Calculated properties

| formula | symmetry | method | result | observed |
|---|---|---|---|---|
| H6Si2O | P2_1 | r²SCAN+D3 | formation energy -0.46 eV per atom | - |
| CoBeF4 | Cmcm | r²SCAN+U | formation energy -2.91 eV per atom | - |
| CrN3H6 | P6_3/m | r²SCAN+rVV10 | atomic volume 8.6 A^3/atom | - |
| WGaLuO6 | P312 | HSE06 hybrid DFT | formation energy -2.51 eV per atom | - |
| Hg2LiCsBr6 | P1 | r2SCAN meta-GGA | r2SCAN electronic dielectric constant 3.63 | - |
| Mn3GaC | Pm-3m | r2SCAN meta-GGA | atomic volume 12.6 A^3/atom | volume = 11.83 Å³/atom (diffraction) |
| Sr2Hf2Ta2O11 | C2/c | HSE06 hybrid DFT | magnetization M 0.00 μ_B/atom | - |
| AuKTe | P6_3/mmc | r2SCAN meta-GGA | magnetization M 0.00 μ_B/atom | - |